MACE-MPA-0 (machine-learned potential) run on L12 Pt3Sn finished: GH = 49.97 GPa, Young's modulus (Voigt–Reuss–Hill average) = 138.7 GPa, elastic stiffness coefficient c11 = 261.6 GPa, elastic stiffness coefficient c12 = 176.9 GPa, elastic stiffness coefficient c44 = 55.82 GPa, VRH Poisson's ratio = 0.387
PET-OMat-S (machine-learned potential) run on GaVCSi [P3m1] finished: GH = 19.07 GPa, Young's modulus (Voigt–Reuss–Hill average) = 53.94 GPa, elastic stiffness coefficient c11 = 112.3 GPa, elastic stiffness coefficient c12 = 88.57 GPa, elastic stiffness coefficient c13 = 94.30 GPa, elastic stiffness coefficient c33 = 216.5 GPa
PET-OMat-S (machine-learned potential) run on L12 FePd3 [Pm-3m] finished: GH = 65.55 GPa, Young's modulus (Voigt–Reuss–Hill average) = 170.9 GPa, elastic stiffness coefficient c11 = 196.6 GPa, elastic stiffness coefficient c12 = 119.5 GPa, elastic stiffness coefficient c44 = 93.59 GPa, VRH Poisson's ratio = 0.304 [lab value: C11 206 GPa (L12 ordered (Cu3Au type), 80 K), C44 90 GPa (L12 ordered (Cu3Au type), 80 K)]
PET-OMat-S (machine-learned potential) run on rock-salt GaP [Fm-3m] finished: GH = 25.88 GPa, Young's modulus (Voigt–Reuss–Hill average) = 71.07 GPa, E − E(Pa-3) = 243.0 meV/atom [lab value: GaP (F-43m): shear modulus 55.3 GPa (isotropic average of measured elastic constants); GaP (zincblende, F-43m): Young's modulus 142.9 GPa (isotropic polycrystal average)]
SevenNet-l3i5 (machine-learned potential) run on cubic antiperovskite Ca3OPb finished: GH = 33.21 GPa, Young's modulus (Voigt–Reuss–Hill average) = 84.28 GPa, elastic stiffness coefficient c11 = 100.2 GPa, elastic stiffness coefficient c12 = 41.10 GPa, elastic stiffness coefficient c44 = 35.90 GPa, VRH Poisson's ratio = 0.269
SevenNet-0 (machine-learned potential) run on ordered Sr0.5Ca0.5FeO2 [I4/mmm] finished: GH = 43.99 GPa, Young's modulus (Voigt–Reuss–Hill average) = 113.1 GPa, elastic stiffness coefficient c11 = 230.3 GPa, elastic stiffness coefficient c12 = 71.95 GPa, elastic stiffness coefficient c13 = 25.75 GPa, elastic stiffness coefficient c33 = 130.9 GPa
PET-OMAD-S (machine-learned potential) run on PbSSe2Sn2 [P3m1] finished: GH = 23.32 GPa, Young's modulus (Voigt–Reuss–Hill average) = 61.03 GPa, elastic stiffness coefficient c11 = 85.01 GPa, elastic stiffness coefficient c12 = 31.04 GPa, elastic stiffness coefficient c13 = 45.29 GPa, elastic stiffness coefficient c33 = 65.28 GPa
PET-OMat-S (machine-learned potential) run on ordered In0.75Ga0.25N [Pm] finished: GH = 63.11 GPa, Young's modulus (Voigt–Reuss–Hill average) = 162.5 GPa, VRH Poisson's ratio = 0.287, HV (empirical estimate) = 9.529 GPa, longitudinal wave velocity of the polycrystalline aggregate = 5.690 km s⁻¹, isotropic aggregate VS = 3.107 km s⁻¹
PBE run on ordered In0.5Al0.5Sb0.5As0.5 [Pmm2], same cell size and shape as InGaSbAs finished: GH = 26.50 GPa, Young's modulus (Voigt–Reuss–Hill average) = 66.92 GPa, VRH Poisson's ratio = 0.263, longitudinal wave velocity of the polycrystalline aggregate = 4.183 km s⁻¹, isotropic aggregate VS = 2.373 km s⁻¹, θD from elastic constants = 253.2 K
CHGNet 0.3.0 (machine-learned potential) run on BiFe2O6Ti [R3] finished: GH = 34.09 GPa, Young's modulus (Voigt–Reuss–Hill average) = 92.73 GPa, elastic stiffness coefficient c11 = 187.1 GPa, elastic stiffness coefficient c12 = 108.7 GPa, elastic stiffness coefficient c13 = 78.51 GPa, elastic stiffness coefficient c33 = 125.3 GPa
Stillinger-Weber (force field) run on ordered Hg0.25Zn0.75S [P3m1] finished: GH = 25.21 GPa, Young's modulus (Voigt–Reuss–Hill average) = 68.65 GPa, elastic stiffness coefficient c11 = 119.3 GPa, elastic stiffness coefficient c12 = 63.61 GPa, elastic stiffness coefficient c13 = 63.54 GPa, elastic stiffness coefficient c33 = 123.8 GPa
PBEsol run on ordered KTa0.5Nb0.5O3 [Fm-3m] finished: GH = 123.8 GPa, Young's modulus (Voigt–Reuss–Hill average) = 307.2 GPa, elastic stiffness coefficient c11 = 434.8 GPa, elastic stiffness coefficient c12 = 78.11 GPa, elastic stiffness coefficient c44 = 96.67 GPa
PET-OMat-S (machine-learned potential) run on baddeleyite-type O2Ti finished: GH = 79.89 GPa, Young's modulus (Voigt–Reuss–Hill average) = 201.9 GPa, VRH Poisson's ratio = 0.264, longitudinal wave velocity of the polycrystalline aggregate = 7.497 km s⁻¹, isotropic aggregate VS = 4.245 km s⁻¹, θD from elastic constants = 653.0 K [lab value: O2Ti (phase not stated): Young's modulus 283 GPa (298 K, isotropic average from single-crystal elastic constants), Poisson's ratio 0.28 (polycrystal, 298 K), transverse speed of sound 5.13 km/s (298 K), Debye temperature 758 K (approximate); O2Ti (rutile, P42/mnm): shear modulus 115 GPa, longitudinal speed of sound 9.15 km/s (polycrystal)]
SevenNet-l3i5 (machine-learned potential) run on CoZn5O6 [P3m1] finished: GH = 35.96 GPa, Young's modulus (Voigt–Reuss–Hill average) = 98.71 GPa, elastic stiffness coefficient c11 = 179.2 GPa, elastic stiffness coefficient c12 = 108.9 GPa, elastic stiffness coefficient c13 = 98.51 GPa, elastic stiffness coefficient c33 = 190.8 GPa
PET-MAD-S 1.6 (machine-learned potential) run on AsI2KSr2 [P-6m2] finished: GH = 11.32 GPa, Young's modulus (Voigt–Reuss–Hill average) = 29.14 GPa, elastic stiffness coefficient c11 = 35.81 GPa, elastic stiffness coefficient c12 = 19.86 GPa, elastic stiffness coefficient c13 = 12.15 GPa, elastic stiffness coefficient c33 = 45.06 GPa
PBEsol run on Fe [Fm-3m] (remark: doubtful) finished: GH = 193.7 GPa, Young's modulus (Voigt–Reuss–Hill average) = 482.9 GPa, elastic stiffness coefficient c11 = 475.1 GPa, elastic stiffness coefficient c12 = 238.3 GPa, elastic stiffness coefficient c44 = 269.5 GPa, maximum spin magnetic moment on a single atom = 0.389 μ_B [lab value: Fe (bcc, Im-3m): Young's modulus 200 GPa (298 K); Fe (fcc, Fm-3m): ordered moment 0.7 μB (for Fe, metastable fcc phase); Fe (α, Im-3m): shear modulus 81.4 GPa]